Calculated properties

| Formula | Space group | System | Method | Remark | Result | expt. |
|---|---|---|---|---|---|---|
| magnesium ruthenium iron oxide (Mg2RuFeO6) | No. 146 | V(Mg)^{0} center (site 1 of 2), simulation box of 40 atoms | DFT-r2SCAN | doubtful | average displacement of first-nearest-neighbor atoms away from the defect site 0.102 Å; maximum displacement of a host atom from its unrelaxed position 0.119 Å | - |
| Ti3MoAlCo | Amm2 | - | DFT-r2SCAN | - | total magnetic moment per atom 0.10 μB per atom | - |
| (010)-oriented CsSnFBr2 surface | No. 11 | film 13.1 angstroms in thickness | DFT-PBEsol | doubtful: the cells may differ in a second way, such as a distortion that only some of them made, so their differences needn't come from the stated change | ionization energy 5.29 eV | - |
| SrAu3Ga | P4/nmm | - | DFT-r2SCAN | - | V/N 22.3 Å³ per atom | - |
| Zr-Zn-Cu compound Zr8Zn7Cu | No. 227 | well-separated dopants | DFT-PBEsol | doubtful | energy of the pair relative to the two isolated defects 0.018 eV | - |
| Cs4Au2Cu2TeSe2S | No. 1 | - | DFT-HSE06 | - | G_VRH 5.32 GPa; E_Hill 14.04 GPa; ΔH_mix relative to Cs2AuCuTeSe (Cm) and Cs2AuCuSeS (Cm) 3.871 meV per atom; Poisson's ratio from the Hill-averaged bulk and shear moduli 0.318; longitudinal wave velocity of the polycrystalline aggregate 2.059 km s⁻¹; vt (polycrystal) 1.063 km s⁻¹ | - |
| hafnium tantalum titanium oxide (HfTa2TiO8) | No. 8 | P(O) center (site 4 of 8), substituted fraction x = 1/24 | DFT-PBEsol | - | electronic density of states near the Fermi level (within about 0.4 eV) 0.263 states/eV per atom | - |
| barium zirconium niobium oxide (BaZrNb2O8) | No. 164 | (10-10)-oriented surface, film 5.1 angstroms in thickness | DFT-HSE06 | - | ionization energy 7.15 eV | - |
| magnesium copper phosphide (MgCuP) | No. 189 | - | optB86b-vdW | - | electronic density of states near the Fermi level (within about 0.2 eV) 0.031 states/eV per atom | - |
| scandium silver telluride (ScAgTe2) | No. 10 | V(Te)^{0} center (site 2 of 2), 32 atoms per supercell, pure elements as reference | DFT-PBEsol | - | E_form 1.74 eV | - |
| cesium scandium thallium iodide (Cs2ScTlI6) | No. 148 | Se(I) center, substituted fraction x = 1/18 | DFT-r2SCAN | - | average distance from the dopant site to its nearest neighbor 2.573 Å; volume change per atom -2.465 % | - |
| M-YTaO4 | No. 15 | K(Y) center, substituted fraction x = 1/8 | DFT-r2SCAN | - | computed width of the largest electronic gap close to EF 3.699 eV; computed HOMO-LUMO energy gap ΔEHL 0.631 eV | undoped YTaO4 (C2/c): optical gap = 5.0 eV (single crystal, absorption edge from Tauc plots of polarized transmittance) |